First-principles data

With r2SCAN+rVV10, we obtain for STeTi (space group P-6m2) (in the unit cell of MoSTe) a DOS within ~0.2 eV of E_F of 0.835 states/eV per atom.
With DFT-PBEsol, we obtain for intermetallic CaNi2Al (space group R-3m) (in the unit cell of CaNi2Ga) a DOS within ~0.2 eV of E_F of 0.598 states/eV per atom, an average v_F of 4.648 10⁵ m/s, an intraband plasma frequency ω_p (isotropic average) of 5.314 eV, an unscreened plasma energy in the basal plane of 6.141 eV, an intraband plasma energy for polarisation parallel to the c axis of 3.048 eV and a mean ρ_0 × λ over crystal directions of 10.10 10⁻¹⁶ Ω m².
With r2SCAN+rVV10+SOC, we obtain for 1T-MnSe2 ((0001) in-plane biaxial strain of +1.5%) a DOS within ~0.2 eV of E_F of 0.279 states/eV per atom, a largest local spin magnetic moment μ_spin of 3.487 μB and a maximum absolute site-resolved orbital moment m_orb of 0.024 μB. Experimentally, unstrained MnSe2 (pyrite, Pa-3) has an ordered moment of 5 μB (for Mn).
With rev-vdW-DF2, we obtain for B4Co2LaRu2Y (space group C222) ([100] axis strained uniaxially by -0.75%) a DOS within ~0.2 eV of E_F of 0.310 states/eV per atom, an energy difference ΔE with respect to the unstrained lattice of 0.787 meV per atom and a tension-positive uniaxial stress of -2.251 GPa.
Calculations on Lu2ZrN2 (lutetium zirconium nitride) (space group R-3m) with DFT (LDA) yield a DOS within ~0.2 eV of E_F of 0.424 states/eV per atom.
Calculations on intermetallic TaNbAg (space group P4/nmm) with r2SCAN+SOC yield a DOS within ~0.2 eV of E_F of 0.620 states/eV per atom.
With DFT-PBEsol, we obtain for ordered ZnSe0.5Te0.5 (space group R-3m) a DOS within ~0.2 eV of E_F of 0.326 states/eV per atom, an average v_F of 6.273 10⁵ m/s, a polycrystalline shear modulus in the Voigt-Reuss-Hill approximation of 31.73 GPa, an E_VRH of 83.04 GPa, an elastic stiffness coefficient c11 of 111.0 GPa and an elastic stiffness coefficient c12 of 52.99 GPa.
Calculations on BiIn2SbTe6 (space group Cm) with rVV10 yield a DOS within ~0.2 eV of E_F of 0.179 states/eV per atom, a polycrystalline shear modulus in the Voigt-Reuss-Hill approximation of 11.04 GPa, an E_VRH of 29.78 GPa and a Poisson's ratio ν_H in the Hill approximation of 0.349.
With r2SCAN+SOC, we obtain for B19 TiPd (space group Pmma) (+1.12% shear strain between [001] and [100]) a DOS within ~0.2 eV of E_F of 1.044 states/eV per atom, an average v_F of 3.216 10⁵ m/s, an energy difference ΔE with respect to the unstrained lattice of 0.193 meV per atom and a stress in shear of 0.391 GPa.
With r2SCAN+SOC, we obtain for intermetallic FeNiCu2 (space group I-4m2) a DOS within ~0.2 eV of E_F of 0.636 states/eV per atom, a largest local spin magnetic moment μ_spin of 3.163 μB and a maximum absolute site-resolved orbital moment m_orb of 0.054 μB.
With DFT-r2SCAN, we obtain for C15 NbCr2 (space group Fd-3m) a DOS within ~0.2 eV of E_F of 1.009 states/eV per atom, a polycrystalline shear modulus in the Voigt-Reuss-Hill approximation of 58.26 GPa, an E_VRH of 162.0 GPa, an elastic stiffness coefficient c11 of 306.6 GPa, an elastic stiffness coefficient c12 of 217.0 GPa and an elastic stiffness coefficient c44 of 69.44 GPa. As measured, it has a shear modulus of 79.6 GPa (experiment quoted from Chu et al. 1995) and a Young's modulus of 220 GPa (Laves).
With WC, we obtain for FeCo2AlC (iron cobalt aluminum carbide) (space group P4/mmm) ((100) in-plane biaxial strain of -2%) a DOS within ~0.2 eV of E_F of 0.742 states/eV per atom, a spin polarization near the Fermi level of -35.97 % and a largest local spin magnetic moment μ_spin of 0.447 μB.
Calculations on Ti2PdSi2 (titanium palladium silicide) (space group Immm) with DFT-PBEsol yield a DOS within ~0.2 eV of E_F of 0.732 states/eV per atom, a polycrystalline shear modulus in the Voigt-Reuss-Hill approximation of 93.12 GPa, an E_VRH of 235.6 GPa, a Poisson's ratio ν_H in the Hill approximation of 0.265, a longitudinal sound speed in the polycrystalline material of 7.060 km/s and a transverse acoustic velocity v_T in polycrystalline form of 3.993 km/s.
With DFT-r2SCAN, we obtain for A15 W ((110) in-plane biaxial strain of -2.4%) a DOS within ~0.2 eV of E_F of 0.297 states/eV per atom, an energy difference ΔE with respect to the unstrained lattice of 31.98 meV per atom and an average in-plane normal stress (+ tensile, − compressive) of -13.50 GPa.
With MS-PBEl, we obtain for intermetallic CuAl5 (space group P2/m) (in the unit cell of AgAl5) a DOS within ~0.2 eV of E_F of 0.390 states/eV per atom.
Calculations on TiMo6 (space group R-3m) (on the lattice of VMo6) with r2SCAN+D3(BJ) yield a DOS within ~0.2 eV of E_F of 0.466 states/eV per atom.
With TM, we obtain for intermetallic BaAgGa3 (space group I-4m2) (in the unit cell of BaMgGa3) a DOS within ~0.2 eV of E_F of 0.428 states/eV per atom.
Calculations on Zr2Ta2Rh (space group I4/mmm) with DFT-HSE06 yield a DOS within ~0.2 eV of E_F of 0.821 states/eV per atom.
Calculations on SSe3Te2Zr3 (space group P3m1) with r2SCAN-L yield a DOS within ~0.2 eV of E_F of 0.188 states/eV per atom.
Calculations on LaPtSi (lanthanum platinum silicide) (space group I4_1md) ((001) in-plane biaxial strain of -1%) with DFT-HSE06 yield a DOS within ~0.2 eV of E_F of 0.461 states/eV per atom, an energy difference ΔE with respect to the unstrained lattice of 2.101 meV per atom and an average in-plane normal stress (+ tensile, − compressive) of -1.602 GPa.
With DFT-HSE06, we obtain for ZnCuAl (space group Ama2) a DOS within ~0.2 eV of E_F of 0.115 states/eV per atom.
With DFT-r2SCAN, we obtain for intermetallic Ta7Mo (space group Cmmm) ((010) in-plane biaxial strain of -2.4%) a DOS within ~0.2 eV of E_F of 1.135 states/eV per atom, an energy difference ΔE with respect to the unstrained lattice of 18.85 meV per atom and an average in-plane normal stress (+ tensile, − compressive) of -7.297 GPa.
Calculations on GaZn2Ge (gallium zinc germanide) (space group R3m) (in the unit cell of GaAl2Ge) with LDA (VWN) yield a DOS within ~0.2 eV of E_F of 0.407 states/eV per atom and an average v_F of 10.53 10⁵ m/s.
Calculations on intermetallic Sc2HfLi (space group P4/mmm) with DFT-r2SCAN yield a DOS within ~0.2 eV of E_F of 1.168 states/eV per atom and an average v_F of 2.224 10⁵ m/s.
Calculations on ZrMo2Te6 (zirconium molybdenum telluride) (space group P-31m) with DFT-HSE06 yield a DOS within ~0.2 eV of E_F of 0.383 states/eV per atom.
Calculations on Cu2InSnSb2 (copper indium tin antimonide) (space group R3m) (in the unit cell of Au2InSnSb2) with rev-vdW-DF2 yield a DOS within ~0.2 eV of E_F of 0.561 states/eV per atom.
With DFT-r2SCAN, we obtain for A15 PtTi3 ([001]–[110] shear strain: +3%) a DOS within ~0.2 eV of E_F of 1.164 states/eV per atom, an energy difference ΔE with respect to the unstrained lattice of 2.044 meV per atom and a stress in shear of 1.530 GPa.
Calculations on ordered Mg0.5Zn0.5Pt3 (space group Fm-3m) with DFT-HSE06 (remark: doubtful) yield a DOS within ~0.2 eV of E_F of 0.727 states/eV per atom.
With TM, we obtain for TaTiMoP3 (tantalum titanium molybdenum phosphide) (space group R3) a DOS within ~0.2 eV of E_F of 0.153 states/eV per atom.
Calculations on AlAs4Ga4N (space group R3m) with DFT (LDA) yield a DOS within ~0.2 eV of E_F of 0.070 states/eV per atom.
With rev-vdW-DF2, we obtain for PdAgO2 (palladium silver oxide) (space group Pmmm) ((001) in-plane biaxial strain of -1%) a DOS within ~0.2 eV of E_F of 0.465 states/eV per atom, an average v_F of 3.141 10⁵ m/s, an energy difference ΔE with respect to the unstrained lattice of 1.375 meV per atom and an average in-plane normal stress (+ tensile, − compressive) of -1.373 GPa.
Calculations on CSi7 (space group P-4m2) ((001) biaxial strain, ε_∥ = +1%, ε_⊥ = 0) with WC yield a DOS within ~0.2 eV of E_F of 0.043 states/eV per atom.